DFT results

r2SCAN+D3(BJ) gives Nb2CSe2 in R-3m (+2% biaxial strain in the (0001) plane) (remark: doubtful: the average over energy may be far from the value at the Fermi level itself, and can even change the other way) an electronic density of states near the Fermi level (within about 0.2 eV) of 0.245 states/eV per atom. MGGAC gives Sc2CoAl in P4/mmm a magnetic moment of 0.2 Bohr magnetons per atom. PET-OMAD-S (machine-learned potential) predicts that CrMn3Ni2 in Amm2 (+2.4% biaxial strain in the (001) plane, other dimensions held) has an E(ε) − E(0) of 20.41 meV/atom and an average in-plane stress (σxx + σyy)/2 (tensile > 0) of 12.43 GPa. rVV10 gives GeCl4 in I-42m (at p = 6 GPa) (remark: doubtful) a harmonic mean of the directional hole effective masses of 1.401 m0. HSE predicts that Na2LiSbSe4 in I-4 (on the lattice of Na2LiPSe4) has a calculated direct gap Eg,dir of 2.248 eV, a harmonic mean of the directional hole effective masses of 0.872 m0 and a median optical transition energy E_med of 6.101 eV. r²SCAN gives zircon VGdO4 (remark: doubtful) a harmonic mean of the directional hole effective masses of 7.364 m0. GGA-PBEsol predicts that a two-dimensional structure of InSbSnTe4 has a calculated band-gap energy of 0.3 eV. AM05 gives In4Au9 in P-43m (+3% isotropic strain within the (001) plane) an electronic density of states near the Fermi level (within about 0.4 eV) of 0.273 states/eV per atom. PET-OMAD-S (machine-learned potential) gives BiBa4I5 in Immm an average volume per atom of 47 Å3/atom. DD-r2SCANH gives C6H3F5O3Se in P-1 a calculated direct gap Eg,dir of 6.691 eV. PET-OMat-S (machine-learned potential) predicts that Pt4HgCu5 in P4/mmm has an isotropic shear modulus μ (Hill approximation) of 46.35 GPa, an E_VRH of 126.6 GPa, a C11 of 236.0 GPa, a C12 of 114.6 GPa, a C13 of 138.9 GPa and a C33 of 167.9 GPa. r2SCAN+SOC gives Zr4MoGa3 in I4/mcm an electronic density of states near the Fermi level (within about 0.4 eV) of 0.866 states/eV per atom. r²SCAN predicts that PbBaI in R-3m (remark: doubtful: it includes the strain energy of another functional's geometry) has an E_form of -1.4 eV per atom. HSE06+D3 predicts that C38H52N2Se2 in P-1 has a density of 1.404 g/cm³, an average nearest-neighbor distance of 1.137 Å, a lattice parameter along the a axis of 5.857 Å, a b-axis lattice constant of 11.59 Å, a c of 12.37 Å and an average distance from the Se site to its 2 nearest neighbors of 1.872 Å. SevenNet-0 (machine-learned potential) gives Ni3Co4Fe in Pmm2 (remark: without LO-TO splitting) a highest phonon wavenumber at q = 0 (without LO–TO splitting) of 274 1/cm. vdW-DF-C09 gives Al6PtRh5 in Cmmm an electronic density of states near the Fermi level (within about 0.4 eV) of 0.318 states/eV per atom. In the lab, unstrained Ba2Si3O8 (P21) shows a volume of 15.67 Å³/atom (diffraction). r2SCAN+D3(BJ)-ATM gives Ba2Si3O8 in P2_1 (-0.75% isotropic strain within the (001) plane) an average volume per atom of 15 Å3/atom. v2-sregTM predicts that IrCe4SeS2 in P2/m has a magnetic moment of 0.4 Bohr magnetons per atom. When SnS (orthorhombic layered, Pnma) is measured, the smallest direct gap is 1.33 eV (single crystal, 300 K, spectroscopic ellipsometry). r²SCAN predicts that beta-SnS in Cmcm has a calculated direct gap Eg,dir of 0.938 eV. GGA-PBEsol gives Ni6UGe6 in P6/mmm an average volume per atom of 14 Å3/atom. GGA-PBEsol gives K5Br4I in C2/m an average volume per atom of 37 Å3/atom. HSE12s predicts that Ni2IrTiGe2 in P4mm has an electronic density of states near the Fermi level (within about 0.2 eV) of 0.688 states/eV per atom, a C11 of 217.7 GPa, a C12 of 178.3 GPa, a C13 of 194.6 GPa, a C33 of 255.1 GPa and a C44 of -450.4 GPa. rev-vdW-DF2 gives Ga2Ag2S3Se in R3m an E_form of -0.2 eV per atom. PBEsol+DMFT gives Ag2Sb2MnSe6 in C2 (ordering with C2 symmetry, 44% of pairs unlike) a largest persistent d-electron local moment in the paramagnet of 4.228 μB and an instantaneous d-shell moment (maximum over sites) of 4.307 μB. GGA-PBEsol predicts that GaAlIn2S4 in C2 (ordering with C2 symmetry, 33% of pairs unlike) has a calculated band-gap energy of 0.3 eV. SG4 gives Pd4V3Ta in Fmm2 an electronic density of states near the Fermi level (within about 0.4 eV) of 0.927 states/eV per atom. Experiment gives SiO2 (amorphous) an electron mass of 0.5 m_e (film, tunnelling effective mass, thermally grown thin oxide, Fowler-Nordheim tunnelling). HLE17 predicts that SiO2 in P212121 (+1% biaxial strain in the (001) plane) has an average electron effective mass of 0.59 m0. GGA-PBEsol predicts that Y4P3Bi in Pm-3m (at p = 1 GPa) has an average volume per atom of 24 Å3/atom. r²SCAN gives Bi2O2Te in I4/mmm an average volume per atom of 20 Å3/atom. PET-MAD-S 1.6 (machine-learned potential) predicts that CdHg2S2Se in Cmc21 has a frequency of the lowest Γ-point optical mode (negative values denote imaginary frequencies) of 23.30 1/cm. r²SCAN gives AlB7P6As2 in P3m1 an E_form of -0.3 eV per atom. OFR2 gives Mo2Ti4NbTa in P-4m2 (remark: doubtful: it includes the strain energy of another functional's geometry) an E_form of 0.0 eV per atom.